Computed values

| formula | space group | experiment | functional | volume [Å³ per atom] |
|---|---|---|---|---|
| monoclinic ordered K1.5Na0.5AuAs | Pm, monoclinic | - | r2SCAN+rVV10 | 27.2 |
| TiTaSbO6 | P-1 | - | DFT (r2SCAN) | 12.3 |
| monoclinic Li2Pb3Cl8 | C2/m, monoclinic | - | r2SCAN+rVV10 | 27.8 |
| monoclinic PON3H6 | P21/c, monoclinic | volume 9.05 Å³/atom (diffraction) | r2SCAN+rVV10 | 8.5 |
| EuLuSe2 | R-3m | - | DFT (r2SCAN) | 24.8 |
| tetragonal Zr5Hg3 | P4/mmm, tetragonal | - | DFT (r2SCAN) | 21.9 |
| Mg2CrPt9 | P4/mmm | - | DFT (r2SCAN) | 15.0 |
| cubic Na10CaSi12 | I-43m, cubic | - | DFT (r2SCAN) | 22.7 |
| cubic Mg2Ni21P6 | Fm-3m, cubic | - | DFT (r2SCAN) | 11.3 |
| triclinic K2TlMnI6 | P1, triclinic | - | r2SCAN+U+rVV10 | 39.9 |
| monoclinic Na2CaHfO4 | P2/m, monoclinic | - | DFT (r2SCAN) | 12.8 |
| cubic MgRhPdAl | F-43m, cubic | - | DFT (r2SCAN) | 14.2 |
| Y7Pt2Bi2 | Imm2 | - | DFT (r2SCAN) | 28.2 |
| Pt2AuGe4 | C2/m | - | DFT (r2SCAN) | 18.5 |
| tetragonal Tl2PtBr2Cl4 | I4/mmm, tetragonal | - | r2SCAN+rVV10 | 26.7 |
| monoclinic Rb2Zn2Te3 | C2/m, monoclinic | - | r2SCAN+rVV10 | 35.3 |
| tetragonal TaNb14Fe | P4/mmm, tetragonal | - | DFT (r2SCAN) | 17.6 |
| tetragonal Sr2IrCu3Ga4 | P-4m2, tetragonal | - | DFT (r2SCAN) | 18.7 |
| Sm3Os4Ge13 | Pm-3n | - | DFT (r2SCAN) | 18.7 |
| monoclinic MnPt2Au6 | C2/m, monoclinic | - | DFT (r2SCAN) | 16.7 |
| orthorhombic RbNaMgP2O7 | Pna21, orthorhombic | volume 15.06 Å³/atom (298 K, diffraction) | DFT (r2SCAN) | 15.0 |
| monoclinic Ca8PdZn2 | C2/m, monoclinic | - | DFT (r2SCAN) | 31.1 |
| Fe13Co2 | C2/m | - | DFT (r2SCAN) | 11.6 |
| hexagonal YPt2B | P6222, hexagonal | - | DFT (r2SCAN) | 16.3 |
| cubic Mo3PtN | Pm-3m, cubic | - | DFT (r2SCAN) | 13.6 |
| orthorhombic AgZn3Al2 | Pmc21, orthorhombic | - | DFT (r2SCAN) | 15.4 |
| CeNi3 | P63/mmc | volume 14.67 Å³/atom (diffraction) | DFT (r2SCAN) | 14.2 |
| monoclinic TbEr2YN4 | P2/m, monoclinic | - | DFT (r2SCAN) | 14.4 |
| orthorhombic LaAuGa3 | Cmcm, orthorhombic | - | DFT (r2SCAN) | 20.5 |
| trigonal NaLaCu2As2 | P-3m1, trigonal | - | DFT (r2SCAN) | 20.6 |
| Eu3B2S6 | C2/c | - | DFT (r2SCAN) | 22.2 |
| tetragonal Sc4IrPd3 | P4/mmm, tetragonal | - | DFT (r2SCAN) | 17.5 |